Simulation summary

- Cu3Au-type NbIr3: HSE06 hybrid DFT atomic volume 14.6 Å³ per atom [experiment: volume = 14.72 Å³/atom (diffraction)]
- NiSbO2 (C2221, #20), uniaxial strain ∥ [100]: +2%: r2SCAN meta-GGA cell parameter a 5.275 Å, b-axis length 8.541 Å, c-axis lattice parameter 4.872 Å, mass per unit volume 6.429 g/cm³, mean NN distance 2.018 Å, minimum first-shell distance around O 2.016 Å
- BaSr3H4N4 (Imm2): HSE06 hybrid DFT (remark: doubtful: it includes the strain energy of another functional's geometry) excess enthalpy over a mechanical mixture of Cmcm SrHN and Cmcm BaHN 12.27 meV per atom
- Cd3AsBr2Cl (Pm): r2SCAN meta-GGA calculated E_gap 1.21 eV